Simulation summary

## Ti2InN MAX phase
PBEsol+DMFT results
largest long-lived d-shell local moment in the paramagnetic state: 0.103 μ_B
maximum instantaneous local moment of a d shell: 1.562 μ_B
ratio of the quasiparticle effective mass to the band mass: 1.209

## NiAs-type TiSe (space group P63/mmc, no. 194), external pressure of 3 GPa
hybrid DFT (HSE06) results
atomic volume: 16 Å³ per atom
measured: TiSe (P63/mmc) at ambient pressure: volume = 17.06 Å³/atom (diffraction)

## monoclinic Ni2GaS3 (space group Cm, no. 8)
TM results
calculated band-gap energy: 0.0 eV

## cubic Sr4In6O12S (space group I-43m, no. 217)
SevenNet-l3i5 (machine-learned potential) results
remark: without LO-TO splitting
highest optical phonon frequency at Γ: 611 cm-1

## tetragonal Cr8Pt (space group I4/mmm, no. 139)
DFT (PBEsol) results
formation energy per atom: 0.1 eV atom⁻¹

## SrCa3Mg4 (space group P4/mmm)
DFT (PBEsol) results
K_0: 25 GPa

## CaSiF6 (space group R-3)
PET-MAD-S 1.6 (machine-learned potential) results
K_0: 14 GPa

## trigonal Ta2Pt3 (space group P3m1, no. 156), external pressure of 12 GPa
DFT (PBEsol) results
electronic DOS in a window of about ±0.2 eV centered on the Fermi energy: 0.767 states/eV per atom

## VGa2 (space group Fddd)
rMS-RPBEl results
remark: doubtful: it includes the strain energy of another functional's geometry
formation energy per atom: -0.1 eV atom⁻¹

## orthorhombic W5Ag3 (space group Cmm2, no. 35)
PET-OMat-S (machine-learned potential) results
atomic volume: 17 Å³ per atom

## orthorhombic Co4SiGe (space group Pmn21, no. 31)
r2SCAN+rVV10 results
electronic DOS in a window of about ±0.4 eV centered on the Fermi energy: 0.703 states/eV per atom
spin polarisation of the electronic states near the Fermi level: -38.92 %
largest atomic spin magnetic moment: 1.140 μ_B

## orthorhombic Ba2MnS3 (space group Pnma, no. 62)
r2SCAN+rVV10 results
remark: not the ground state
atomic volume: 27 Å³ per atom
measured: volume = 27.35 Å³/atom (25 K, diffraction)

## trigonal BaVAsO6 (space group P-31m, no. 162)
DFT (PBEsol) results
formation energy per atom: -2.2 eV atom⁻¹

## Sr2CaNP (space group Imma)
SevenNet-0+D3(BJ) (machine-learned potential) results
atomic volume: 23 Å³ per atom

## monoclinic BaYBS4 (space group C2/m, no. 12), at the lattice parameters of BaBiBS4
DFT (PBEsol) results
direction-averaged hole mass m_h (harmonic mean): 0.883 m₀

## orthorhombic Y4SiGeTe2 (space group Imma, no. 74), Imma ordering, 62% unlike pairs
DFT (PBEsol) results
electronic DOS in a window of about ±0.4 eV centered on the Fermi energy: 0.301 states/eV per atom
configurational energy (P2/m ordering taken as zero): 36.14 meV/atom

## tetragonal Sr2ZnBN3 (space group P4/mmm, no. 123)
MACE-MPA-0 (machine-learned potential) results
polycrystalline shear modulus in the Voigt-Reuss-Hill approximation: 11.61 GPa
Young's modulus (Voigt–Reuss–Hill average): 33.34 GPa
single-crystal elastic constant C11: 152.8 GPa
single-crystal elastic constant C12: 31.27 GPa
single-crystal elastic constant C13: 71.97 GPa
single-crystal elastic constant C33: 117.5 GPa

## orthorhombic Ti3Ni5 (space group Cmmm, no. 65)
MACE-MPA-0 (machine-learned potential) results
remark: doubtful: it relaxed to a cell whose proportions differ from the given one's by over 8%
formation energy per atom: -0.4 eV atom⁻¹

## Hg2Mn2STe3 (space group Pmmm)
MACE-MPA-0 (machine-learned potential) results
polycrystalline shear modulus in the Voigt-Reuss-Hill approximation: 18.09 GPa
Young's modulus (Voigt–Reuss–Hill average): 48.33 GPa
Poisson's ratio (Voigt–Reuss–Hill average): 0.336
polycrystalline P-wave velocity: 3.138 km/s
transverse sound velocity v_t of the polycrystalline aggregate: 1.559 km/s
Debye temperature Θ_D from the average sound velocity: 176.2 K

## rhombohedral Sr2TeBr2 (space group R-3m, no. 166)
HSE06+D3 results
lattice constant a: 4.647 angstrom
c-axis lattice parameter: 30.22 angstrom
density: 4.078 g cm⁻³
average distance from each atom to its closest neighbor: 3.119 angstrom

## tetragonal TiNbSn2As2 (space group P4mm, no. 99)
hybrid DFT (HSE06) results
formation energy per atom: -0.2 eV atom⁻¹

## tetragonal BaCa2NP (space group P4/mmm, no. 123), external pressure of 4.5 GPa
HSE12s results
calculated min. direct gap: 0.443 eV

## paratellurite (TeO2), +3% isotropic strain within the (001) plane
LAK results
atomic volume: 16 Å³ per atom
measured: unstrained TeO2 (P41212): volume = 14.70 Å³/atom (diffraction)

## Mn3Si2Te6 (space group P-31c), at 3 GPa
DFT (PBEsol) results
remark: not the ground state
total magnetic moment per atom: 0.9 μB per atom